DFT results

Experimentally, ZnO (phase not stated) has a band gap of 3.37 eV (bulk literature value).
Task: estimate the HSE06@PBE result for B1 ZnO.
Answer: calculated energy band gap 2.44 eV

Task: estimate the DFT (r2SCAN) result for A15 PbV₃.
Answer: mean density of states in a window of roughly ±0.2 eV centred on EF 1.276 states/eV per atom

When Fe (Im-3m) is measured, the volume is 11.77 Å³/atom (300 K, diffraction).
Q: What does DFT-LDA give for bcc Fe?
A: The cell volume per atom is 10.4 Å^3/atom.

Task: estimate the DFT (PBE) result for B₃As₃N₈ (space group Pm, #6).
Answer: electron band mass 0.39 m_e

Q: What does DFT (PBE) give for Ni₂YB₂C (space group I4/mmm, #139) (+1.5% biaxial strain in the (110) plane)?
A: The cell volume per atom is 11.1 Å^3/atom.

Q: What does DFT (PBE) give for Fe₃Mo₅Zr₄ (space group C2/m, #12) (+2% uniaxial strain along [010], other dimensions held)?
A: The mean nearest-neighbour distance is 2.749 Å, the minimum distance from Fe to its nearest neighbors is 2.572 Å and the longest Fe–X distance (X = first-shell neighbor) is 2.661 Å.

Task: estimate the DFT (PBE) result for Sc2AlP3 (space group Immm).
Answer: cell volume per atom 18.1 Å^3/atom

Q: What does DFT-LDA give for Zr₂PbBaO₆ (space group P4/mmm, #123) (-4.5% uniaxial strain along [110])?
A: The average lateral strain is 1.395 %.

Task: estimate the DFT (PBEsol) result for HfGeO₄ (space group P4/mmm, #123) (remark: without LO-TO splitting).
Answer: top zone-centre optical mode 685 cm⁻¹

Task: estimate the PET-OMat-S (machine-learned potential) result for Cu₂Sc (space group I4/mmm, #139).
Answer: softest optical mode frequency at q = 0 (negative if unstable) 154.6 cm⁻¹

Q: What does EAM (force field) give for Fe5Pd (space group P-3m1)?
A: The cell volume per atom is 12.5 Å^3/atom.

Q: What does MACE-MPA-0 (machine-learned potential) give for Al₃Mg (space group Cmmm, #65) (+3% biaxial strain in the (001) plane, other dimensions held)?
A: The softest optical mode frequency at q = 0 (negative if unstable) is 73.27 cm⁻¹.